Calculated properties

At the vdW-DF3-opt2, under hydrostatic pressure level, scheelite-type BaWO4 [I41/a, no. 88] shows an incompressibility of 63 GPa. Experimentally, it has a bulk modulus of 57 GPa.
At the revTPSS level, alpha-Sr3(PO4)2 shows an incompressibility of 91 GPa. As measured, it has a bulk modulus of 89.5 GPa (powder, room-temperature synchrotron XRD in multianvil press to 20 GPa).
According to r²SCAN+rVV10, α-ZrCr2 has an incompressibility of 73 GPa. Experiment gives it a bulk modulus of 162 GPa (C15).
At the HSE06+D3, Reuss's bound, as under hydrostatic pressure level, monoclinic CsH2PO4 [P21/m, no. 11] shows an incompressibility of 24 GPa.
According to revPBE, Reuss's bound, as under hydrostatic pressure, monazite NdPO4 has an incompressibility of 95 GPa. In the lab, it shows a bulk modulus of 127 GPa (polycrystal).
At the r²SCAN+rVV10, Reuss's bound, as under hydrostatic pressure level, ferrosilite (FeSiO3) [Pbca, no. 61] shows an incompressibility of 98 GPa. When it is measured, the bulk modulus is 101 GPa (295 K, Voigt-Reuss-Hill average of measured elastic constants).
According to r²SCAN+D3, B2 RuAl [Pm-3m] has an incompressibility of 230 GPa. Experiment gives it a bulk modulus of 208 GPa.
According to SCAN, In [I4/mmm] has an incompressibility of 41 GPa. When In (I4/mmm) is measured, the bulk modulus is 41.1 GPa (tetragonal, 298 K).
At the HSE06+D3, Reuss's bound, as under hydrostatic pressure level, alunite (KAl3(SO4)2(OH)6) shows an incompressibility of 62 GPa.
At the RPBE level, Au [Fm-3m] shows an incompressibility of 121 GPa. Measurements on it find a bulk modulus of 165 GPa (typical value).
At the r²SCAN0 level, cubic Y2O3 shows an incompressibility of 156 GPa. As measured, Y2O3 (Ia-3) has a bulk modulus of 147 GPa (C-type cubic bixbyite, powder, high-pressure XRD).
According to PBEsol, Reuss's bound at 300 K, on the crystal relaxed again in that, delafossite CoPdO2 has an incompressibility of 214 GPa. Experimentally, it has a bulk modulus of 224 GPa (3-layer polytype, powder, high-pressure XRD to 10 GPa).
At the HSEsol level, CoCO3 [R-3c] shows an incompressibility of 142 GPa. Experiment gives it a bulk modulus of 125 GPa (calcite structure, powder, 300 K, high-pressure energy-dispersive XRD).
At the PBE0 level, cubic EuTiO3 shows an incompressibility of 197 GPa. As measured, it has a bulk modulus of 180.9 GPa (cubic perovskite, powder, 300 K, high-pressure x-ray diffraction).
According to r²SCAN+rVV10, rock salt HfC [Fm-3m, no. 225] has an incompressibility of 250 GPa. Experiment gives it a bulk modulus of 241 GPa (298 K).
At the r2SCAN level, zinc-blende ZnSe [F-43m] shows an incompressibility of 66 GPa. As measured, it has a bulk modulus of 62.4 GPa (zincblende).
At the r²SCANh level, β-PbF2 shows an incompressibility of 78 GPa. Experiment gives it a bulk modulus of 60.17 GPa (fluorite, 298 K, adiabatic, from single-crystal elastic constants, resonance).
At the PBE level, orthorhombic KCN [Pmmn, no. 59] shows an incompressibility of 15 GPa. Experimentally, KCN (NaCl type, Fm-3m) has a bulk modulus of 14.3 GPa.
According to LDA, MoB-type WB has an incompressibility of 376 GPa. Experimentally, it has a bulk modulus of 381 GPa (powder, radial X-ray diffraction in a diamond anvil cell to 36 GPa).
According to AM05, cubic Mg2Sn has an incompressibility of 43 GPa. Experiment gives it a bulk modulus of 41.3 GPa (Voigt average from measured stiffnesses).
At the optB88-vdW level, orthorhombic Li2GeO3 [Cmc21, no. 36] shows an incompressibility of 74 GPa.
According to revTPSS, tetragonal TiBe12 has an incompressibility of 128 GPa. In the lab, TiBe12 (I4/mmm) shows a bulk modulus of 136 GPa (ceramic, ultrasonic velocity).
According to PBE0, Reuss's bound, as under hydrostatic pressure, triclinic CuWO4 [P-1] has an incompressibility of 63 GPa. In experiments on it, the bulk modulus is 139 GPa (triclinic cuproscheelite, high-pressure powder x-ray diffraction).
At the revPBE level, hexagonal Ti2InC [P63/mmc, no. 194] shows an incompressibility of 121 GPa. Experiment gives it a bulk modulus of 148 GPa (211 MAX phase, hexagonal, powder, 300 K, high-pressure synchrotron XRD in DAC).
According to optB86b-vdW, chalcopyrite CuGaTe2 has an incompressibility of 51 GPa. When CuGaTe2 (I-42d) is measured, the bulk modulus is 44 GPa (chalcopyrite).
According to r²SCAN+D4, rock salt CeS has an incompressibility of 76 GPa. Experiment gives CeS (Fm-3m) a bulk modulus of 82 GPa (static compression).
According to rVV10, tetragonal Li2B4O7 [I41cd, no. 110] has an incompressibility of 41 GPa.
At the PET-OMat, Reuss's bound at 300 K, on a structure that the potential relaxed and DFT didn't level, NaCl shows an incompressibility of 17 GPa. In experiments on it, the bulk modulus is 25 GPa (B1 rock salt, 300 K, earlier elasticity measurements).
At the r2SCAN level, tetragonal LiLuF4 [I41/a, no. 88] shows an incompressibility of 96 GPa. Experiment gives it a bulk modulus of 85 GPa (scheelite, 298 K, Birch-Murnaghan fit, synchrotron powder XRD).
At the PBE+D3 level, L12 ZrRh3 shows an incompressibility of 232 GPa.
At the HSEsol, Reuss's bound, as under hydrostatic pressure level, beta-GaS [P63/mmc, no. 194] shows an incompressibility of 10 GPa. Experimentally, it has a bulk modulus of 37 GPa.
According to LAK, rock salt PbTe [Fm-3m, no. 225] has an incompressibility of 36 GPa. Measurements on it find a bulk modulus of 41 GPa (cubic, 293 K, polycrystal average from single-crystal data).